Simulation summary

hexagonal barium disilicide (BaSi2) (P6/mmm, No. 191) | DFT (PBEsol) | single-crystal elastic constant C33 98.85 GPa | single-crystal elastic constant C44 49.55 GPa | ν (Hill average) 0.282 | v_L (polycrystal) 4.639 km/s | transverse sound velocity v_t of the polycrystalline aggregate 2.557 km/s | θ_D from elastic constants 292.8 K; vs lab value: BaSi2 (Pnma): longitudinal speed of sound = 4.1 km/s (measured sound velocity), Debye temperature = 260 K
trigonal cobalt nickel iridium silicide CoNiIr4Si4 (P-3m1, No. 164), 1 + 1 superlattice | HSE06 hybrid DFT | single-crystal elastic constant C33 457.5 GPa | single-crystal elastic constant C44 123.8 GPa | ν (Hill average) 0.299 | v_L (polycrystal) 5.609 km/s | transverse sound velocity v_t of the polycrystalline aggregate 3.004 km/s | θ_D from elastic constants 423.1 K
HfRuSi (P-6m2) | DFT (PBEsol) | single-crystal elastic constant C33 290.6 GPa | single-crystal elastic constant C44 62.74 GPa | maximum phonon frequency at Γ (simulation cell) 360.9 1/cm | ν (Hill average) 0.350 | v_L (polycrystal) 5.156 km/s | transverse sound velocity v_t of the polycrystalline aggregate 2.480 km/s
trigonal Rh-Ag compound Rh2Ag (P-3m1, No. 164) | HSE06 hybrid DFT | single-crystal elastic constant C33 299.4 GPa | single-crystal elastic constant C44 54.78 GPa | ν (Hill average) 0.309 | v_L (polycrystal) 4.991 km/s | transverse sound velocity v_t of the polycrystalline aggregate 2.623 km/s | θ_D from elastic constants 356.0 K
trigonal calcium nickel copper silicide Ca2Ni3CuSi2 (P3m1, No. 156) | DFT (PBEsol) | single-crystal elastic constant C33 116.8 GPa | single-crystal elastic constant C44 23.30 GPa | ν (Hill average) 0.276 | v_L (polycrystal) 5.541 km/s | transverse sound velocity v_t of the polycrystalline aggregate 3.081 km/s | θ_D from elastic constants 399.8 K
LaFeGe (P4/nmm) | r2SCAN meta-GGA | single-crystal elastic constant C33 64.68 GPa | single-crystal elastic constant C44 18.95 GPa | ν (Hill average) 0.269 | v_L (polycrystal) 3.935 km/s | transverse sound velocity v_t of the polycrystalline aggregate 2.214 km/s | θ_D from elastic constants 267.4 K
tetragonal Au-Ga compound Au2Ga (I4/mmm, No. 139) | DFT (PBEsol) | single-crystal elastic constant C33 173.8 GPa | single-crystal elastic constant C44 11.85 GPa | maximum phonon frequency at Γ (simulation cell) 132.4 1/cm | ν (Hill average) 0.468 | v_L (polycrystal) 3.016 km/s | transverse sound velocity v_t of the polycrystalline aggregate 0.738 km/s
tetragonal cesium barium antimonide CsBaSb (P4/nmm, No. 129) | DFT (PBEsol) | single-crystal elastic constant C33 23.55 GPa | single-crystal elastic constant C44 3.08 GPa | maximum phonon frequency at Γ (simulation cell) 108.9 1/cm | ν (Hill average) 0.323 | v_L (polycrystal) 2.131 km/s | transverse sound velocity v_t of the polycrystalline aggregate 1.091 km/s
hexagonal indium boride InB2 (P6/mmm, No. 191) | DFT-LDA | single-crystal elastic constant C33 116.5 GPa | single-crystal elastic constant C44 22.86 GPa | ν (Hill average) 0.306 | v_L (polycrystal) 5.549 km/s | transverse sound velocity v_t of the polycrystalline aggregate 2.935 km/s | θ_D from elastic constants 434.7 K
CdTiGa2 (P4/mmm) | DFT-LDA | single-crystal elastic constant C33 200.9 GPa | single-crystal elastic constant C44 54.09 GPa | ν (Hill average) 0.278 | v_L (polycrystal) 4.973 km/s | transverse sound velocity v_t of the polycrystalline aggregate 2.757 km/s | θ_D from elastic constants 363.7 K
γ-titanium aluminide (P4/mmm, No. 123) | DFT (PBEsol) | single-crystal elastic constant C33 176.1 GPa | single-crystal elastic constant C44 120.5 GPa | ν (Hill average) 0.250 | v_L (polycrystal) 7.417 km/s | transverse sound velocity v_t of the polycrystalline aggregate 4.281 km/s | θ_D from elastic constants 564.1 K; vs lab value: TiAl (γ, P4/mmm): Poisson's ratio = 0.238
trigonal NbHfSeSTe2 (P3m1, No. 156), 1 + 1 superlattice | r2SCAN+rVV10 | single-crystal elastic constant C33 40.36 GPa | single-crystal elastic constant C44 13.18 GPa | ν (Hill average) 0.217
tetragonal Pt6Sr2BC (P4mm, No. 99), 1 + 1 superlattice | DFT (PBEsol) | single-crystal elastic constant C33 240.8 GPa | single-crystal elastic constant C44 44.54 GPa | ν (Hill average) 0.357 | v_L (polycrystal) 4.108 km/s | transverse sound velocity v_t of the polycrystalline aggregate 1.939 km/s | θ_D from elastic constants 257.9 K
wurtzite magnesium sulfide | HSE06 hybrid DFT | single-crystal elastic constant C33 85.70 GPa | single-crystal elastic constant C44 20.10 GPa | ν (Hill average) 0.343 | v_L (polycrystal) 6.500 km/s | transverse sound velocity v_t of the polycrystalline aggregate 3.178 km/s | θ_D from elastic constants 375.4 K
AlB2-type HfB2 (P6/mmm) | DFT (PBEsol) | single-crystal elastic constant C33 468.9 GPa | single-crystal elastic constant C44 276.7 GPa | ν (Hill average) 0.133 | v_L (polycrystal) 7.273 km/s | transverse sound velocity v_t of the polycrystalline aggregate 4.734 km/s | θ_D from elastic constants 723.8 K; vs lab value: Poisson's ratio = 0.12 (polycrystal), Debye temperature = 550 K
hexagonal francium cadmium arsenide FrCdAs (P-6m2, No. 187) | r2SCAN meta-GGA | single-crystal elastic constant C33 39.23 GPa | single-crystal elastic constant C44 10.62 GPa | ν (Hill average) 0.253 | v_L (polycrystal) 2.797 km/s | transverse sound velocity v_t of the polycrystalline aggregate 1.607 km/s | θ_D from elastic constants 160.5 K
tetragonal Ba-Sr-Mg compound BaSr2Mg (P4mm, No. 99) | DFT (PBEsol) | single-crystal elastic constant C33 17.08 GPa | single-crystal elastic constant C44 13.81 GPa | maximum phonon frequency at Γ (simulation cell) 163.7 1/cm | ν (Hill average) 0.247 | v_L (polycrystal) 2.894 km/s | transverse sound velocity v_t of the polycrystalline aggregate 1.677 km/s
rhombohedral magnesium cadmium scandium oxide MgCdSc4O2 (R-3m, No. 166), 1 + 1 superlattice | DFT (PBEsol) | single-crystal elastic constant C33 167.9 GPa | single-crystal elastic constant C44 39.96 GPa | ν (Hill average) 0.270 | v_L (polycrystal) 5.963 km/s | transverse sound velocity v_t of the polycrystalline aggregate 3.349 km/s | θ_D from elastic constants 435.8 K
trigonal magnesium yttrium copper phosphide MgYCuP2 (P3m1, No. 156) | r2SCAN meta-GGA | single-crystal elastic constant C33 107.6 GPa | single-crystal elastic constant C44 49.38 GPa | ν (Hill average) 0.244 | v_L (polycrystal) 6.059 km/s | transverse sound velocity v_t of the polycrystalline aggregate 3.526 km/s | θ_D from elastic constants 437.4 K
Cs2CaMgSb2 (P-4m2) | r2SCAN meta-GGA | single-crystal elastic constant C33 27.80 GPa | single-crystal elastic constant C44 6.19 GPa | ν (Hill average) 0.273 | v_L (polycrystal) 2.895 km/s | transverse sound velocity v_t of the polycrystalline aggregate 1.618 km/s | θ_D from elastic constants 156.6 K
tetragonal Ta-W-Al compound Ta2WAl (P4/mmm, No. 123) | HSE06 hybrid DFT | single-crystal elastic constant C33 358.7 GPa | single-crystal elastic constant C44 118.1 GPa | ν (Hill average) 0.297 | v_L (polycrystal) 4.929 km/s | transverse sound velocity v_t of the polycrystalline aggregate 2.650 km/s | θ_D from elastic constants 344.3 K
trigonal Ag2CaSrAsP (P-3m1, No. 164), 2 + 2 superlattice | r2SCAN meta-GGA | single-crystal elastic constant C33 77.55 GPa | single-crystal elastic constant C44 30.85 GPa | ν (Hill average) 0.253 | v_L (polycrystal) 4.491 km/s | transverse sound velocity v_t of the polycrystalline aggregate 2.581 km/s | θ_D from elastic constants 300.8 K
La2NiCuAs2 (P-6m2) | r2SCAN meta-GGA | single-crystal elastic constant C33 144.9 GPa | single-crystal elastic constant C44 48.72 GPa | ν (Hill average) 0.278 | v_L (polycrystal) 4.760 km/s | transverse sound velocity v_t of the polycrystalline aggregate 2.639 km/s | θ_D from elastic constants 316.8 K
hexagonal CuNiLaNaAs2 (P-6m2, No. 187), 2 + 2 superlattice | DFT (PBEsol) | single-crystal elastic constant C33 49.63 GPa | single-crystal elastic constant C44 30.22 GPa | ν (Hill average) 0.240 | v_L (polycrystal) 4.112 km/s | transverse sound velocity v_t of the polycrystalline aggregate 2.405 km/s | θ_D from elastic constants 293.4 K